tetragonal Zn2FePd3 (P4/mmm, tetragonal) by HSEsol (remark: doubtful: the run may have ended in a false, metastable or unconverged electronic or spin state) -> minimum optical phonon frequency ω_min at the Γ point (imaginary modes negative) -157.2 cm^-1
tetragonal GaBiO2S (P4mm, tetragonal) by PBEsol -> ΘD (elastic) 330.1 K
Ba5Sb2OTe (P4/mmm) by N12 (remark: without LO-TO splitting) -> highest phonon wavenumber at q = 0 (without LO–TO splitting) 215 cm^-1
orthorhombic CdLi2GeSe2Te2 (Fmm2, orthorhombic) by r²SCAN+rVV10 (remark: doubtful: it includes the strain energy of another functional's geometry) -> enthalpy of formation -0.72 eV/atom
tetragonal AlIn5As6 (P-4m2, tetragonal) by optB86b-vdW (remark: doubtful: it includes the strain energy of another functional's geometry) -> enthalpy of formation -0.22 eV/atom
GaSnSe (C2/m) by rVV10 -> electronic DOS in a window of about ±0.4 eV centered on the Fermi energy 0.286 states/eV per atom
monoclinic strontium metaplumbate (C2/m, monoclinic) by r²SCAN+rVV10 -> enthalpy of formation -1.91 eV/atom; vs lab value: SrPbO3 (Pnma): formation enthalpy -949.4 kJ/mol (powder, 298.15 K, isoperibol solution calorimetry in 6M HCl)
NiPt2Rh (P4/mmm) by optPBE-vdW -> magnetic moment per atom 0.34 μB/atom
SrLaZn2Sb2 (P-3m1), on the lattice of SrLaCu2Sb2 by r2SCAN (remark: doubtful) -> intraband plasma energy for polarisation parallel to the c axis 3.328 eV, ρ × λ parallel to the c axis 19.49 10⁻¹⁶ Ω m²
WSn2SSe5 (P3m1) by HSE06 -> calculated band-gap energy 0.00 eV
orthorhombic Sn2CaSe3 (Immm, orthorhombic) by PBEsol (remark: without LO-TO splitting) -> highest phonon wavenumber at q = 0 (without LO–TO splitting) 186 cm^-1
tetragonal TiZrSi (I4/mmm, tetragonal) by HSE06 -> electronic DOS in a window of about ±0.2 eV centered on the Fermi energy 0.739 states/eV per atom
rhombohedral ZrHfCS (R3m, rhombohedral) by vdW-DF-cx -> electronic DOS in a window of about ±0.2 eV centered on the Fermi energy 0.098 states/eV per atom
tetragonal AlNi2Pd (P4/mmm, tetragonal) by LDA (VWN) -> electronic DOS in a window of about ±0.2 eV centered on the Fermi energy 1.014 states/eV per atom, mean Fermi speed 2.425 10⁵ m/s, near-EF spin polarization -27.04 %, maximum local spin moment 0.248 Bohr magnetons
cubic CdAgCa2 (Fm-3m, cubic), at the lattice parameters of Ca2AgIn by r2SCAN -> electronic DOS in a window of about ±0.2 eV centered on the Fermi energy 0.760 states/eV per atom, mean Fermi speed 6.342 10⁵ m/s, Drude plasma energy ħω_p averaged over directions 6.165 eV, direction-averaged ρλ 10.36 10⁻¹⁶ Ω m²
orthorhombic CaBa2S3 (Immm, orthorhombic) by PBEsol -> minimum optical phonon frequency ω_min at the Γ point (imaginary modes negative) 65.33 cm^-1
orthorhombic ZnNa2KH5 (Immm, orthorhombic), (001) biaxial strain, ε = -0.5% by r2SCAN -> atomic volume 12.8 A^3/atom
hexagonal ZnTa5 (P-62m, hexagonal) by r2SCAN -> minimum optical phonon frequency ω_min at the Γ point (imaginary modes negative) -65.58 cm^-1
tetragonal Sn4AuPt (P4/mmm, tetragonal) by HSE06 -> electronic DOS in a window of about ±0.2 eV centered on the Fermi energy 0.385 states/eV per atom
rhombohedral caesium azide (R-3m, rhombohedral) by PBEsol -> enthalpy of formation -0.24 eV/atom; vs lab value: CsN3 (I4/mcm): formation enthalpy -10 kJ/mol
triclinic IBr3 (P-1, triclinic), 3 GPa by rVV10 -> atomic volume 30.4 A^3/atom
hexagonal RuTiNbC (P-6m2, hexagonal) by PBEsol -> C33 437.2 GPa, C44 48.93 GPa, isotropic Poisson ratio (VRH) 0.337, aggregate compressional wave velocity VP 6.593 km/s, isotropic aggregate VS 3.268 km/s, ΘD (elastic) 465.7 K
L12 MgAg3 (Pm-3m, cubic) by r²SCAN+D3(BJ) -> electronic DOS in a window of about ±0.2 eV centered on the Fermi energy 0.271 states/eV per atom
cubic NaCs2AsBr6 (Fm-3m, cubic) by r2SCAN -> enthalpy of formation -1.52 eV/atom
tetragonal PtNb2 (P4/nmm, tetragonal) by HSEsol -> calculated band-gap energy 0.00 eV; vs lab value: PtNb2 (P42/mnm): band gap 0 eV (a metal, no gap)
tetragonal AlCaSr2 (P4mm, tetragonal) by PBEsol (remark: doubtful) -> mean Fermi speed 2.948 10⁵ m/s
ilmenite-type zinc metatitanate by DSH -> calculated minimum direct band gap 5.718 eV; vs lab value: band gap 3.1 eV
tetragonal CdFr2H4 (I4/mmm, tetragonal) by HSE06 -> calculated band-gap energy 2.27 eV
trigonal ZrHfSe3Te (P3m1, trigonal) by rev-vdW-DF2 -> enthalpy of formation -1.29 eV/atom
γ-Si3N4 (Fd-3m), +3% biaxial strain in the (111) plane by PBEsol -> atomic volume 8.7 A^3/atom; vs lab value: unstrained Si3N4 (P63/m): volume 10.40 Å³/atom (295 K, diffraction)
MgO2 (Pa-3) by LDA -> calculated minimum direct band gap 4.222 eV; vs lab value: MgO2 (Pa-3): optical gap 4.41 eV (nanostructure, UV-Vis absorption)
tetragonal vanadium(V) fluoride (P4/n, tetragonal), 3 GPa by SevenNet-l3i5+D3(BJ) (machine-learned potential) (remark: doubtful: it relaxed to a cell whose proportions differ from the given one's by over 8%; without LO-TO splitting) -> highest phonon wavenumber at q = 0 (without LO–TO splitting) 777 cm^-1